1. (110)-oriented rock-salt sodium bromide surface, d_slab = 6.4 Å: DFT-HSE06 computed Eg (direct) 4.521 eV [measured: bulk NaBr (Fm-3m): band gap 7.1 eV]
2. ScInN2 (No. 166): r2SCAN+D3(BJ) volume per atom 11.9 Å^3/atom
3. aurous bromide (AuBr) (No. 138), isolated sheet, 3 ML: revTPSS ionization potential (IP) 5.28 eV
4. RuRh (No. 12): PET-MAD-S 1.6 (machine-learned potential) volume per atom 13.6 Å^3/atom
5. Li4NF (No. 88), neutral F vacancy, 24-site supercell: DFT-r2SCAN total magnetic moment per cell 1 Bohr magnetons, largest on-site spin moment 0.047 Bohr magnetons
6. Hg2ZnTe3 (Imm2), (010) surface, 20.0 Å film: DFT (LDA) ionization potential (IP) 5.01 eV
7. IrCuAl2 (P4/mmm), (110) surface, 12.6 Å film: DFT-PBEsol (remark: doubtful) density of states N(E) averaged over approximately EF ± 0.2 eV 0.358 states/eV per atom
8. (010)-oriented PdAuSn8 surface (No. 21), d_slab = 17.3 Å: r2SCAN+rVV10 (remark: doubtful) density of states N(E) averaged over approximately EF ± 0.2 eV 0.422 states/eV per atom
9. (010)-oriented Sn3GeSi2 surface (No. 44), 4.3 Å layer with hydrogen surface passivation: DFT-PBE slab thickness between the outermost non-H nuclei 2.120 angstrom, minimum pair distance r_min (H atoms omitted) 2.495 angstrom
10. germanium monophosphide (GeP) (No. 12), isolated sheet, 2 ML: DFT (LDA) ionization potential (IP) 4.94 eV
11. PtTe (R-3m), Sb substituting for Te, 12.5% Sb: PBE+D3(BJ) density of states N(E) averaged over approximately EF ± 0.4 eV 0.457 states/eV per atom
12. dialuminum triselenide (Al2Se3) (No. 9), neutral Al vacancy (site 2 of 2), 30-atom supercell, Se-rich conditions: PET-OMat-S (machine-learned potential) E_f 1.61 eV
13. TiMoN (I-4m2), (100) surface, 4.2 Å film: DFT-PBE surface energy σ 1.72 J/m²
14. CdHgSSe (P3m1), neutral Cd vacancy, 36-atom cell: DFT-HSE06 computed max. energy gap near EF 0.593 eV, computed E_LUMO − E_HOMO 0.049 eV, largest on-site spin moment 0.213 Bohr magnetons
15. (10-10)-oriented C14 Laves phase NbFe2 surface, d_slab = 8.1 Å: DFT-PBEsol (remark: doubtful) z_max − z_min of the slab's atomic positions 6.863 angstrom
16. Cd2As3P (C2): DFT-r2SCAN ΔHf -0.15 eV per atom